Computed values

BiFeO$_{3}$ (Pcca) / r²SCAN+rVV10 / volume per atom 16.2 Å³/atom; vs measured: BiFeO3 (R3c): volume = 12.47 Å³/atom (295 K, diffraction)
CuCr$_{2}$O$_{4}$ (P2$_{1}$/c) / PBE+U / calculated energy gap 0.86 eV
La2GaAlO6 (R-3) / hybrid DFT (HSE06) / ΔH$_{f}$ -3.12 eV atom⁻¹
Li$_{2}$CdGe (F$\bar{4}$3m) / DFT (r2SCAN) / ΔH$_{f}$ -0.32 eV atom⁻¹
Na2BeS2 (Ibam) / r²SCAN+rVV10 / volume per atom 18.1 Å³/atom
I$_8$Na$_6$Pd (Fm$\bar{3}$m) / DFT (r2SCAN) / signed distance to the hull of all other phases (positive above) 44 meV per atom
Lu$_{4}$RhCd (F$\bar{4}$3m) / DFT (r2SCAN) / ρ$_{calc}$ 10.46 g/cm³ / signed distance to the hull of all other phases (positive above) -15 meV per atom / cohesive energy 4.49 eV atom⁻¹ / D(E$_{F}$) 0.87 per eV per atom
BaMnVF$_{6}$ (R3) / DFT (PBE) / largest local moment 4.11 μ_B / saturation magnetisation μ_0M_s 0.16 T / energy of the lowest non-ferromagnetic order relative to the ferromagnetic state -36 meV per magnetic atom
Co2(CN2)3 (C2/m) / r²SCAN+rVV10 / ΔH$_{f}$ 0.17 eV atom⁻¹
Sc$_{3}$ReC$_{4}$ (Immm) / DFT (r2SCAN) / net magnetization 0.00 μB per atom
AlVO$_{4}$ (Cmcm), spin polarisation off / DFT (r2SCAN) / bulk modulus B 122 GPa
Fe$_{2}$Co$_{4}$AlSi (P4/mmm) / DFT (r2SCAN) / ΔH$_{f}$ -0.42 eV atom⁻¹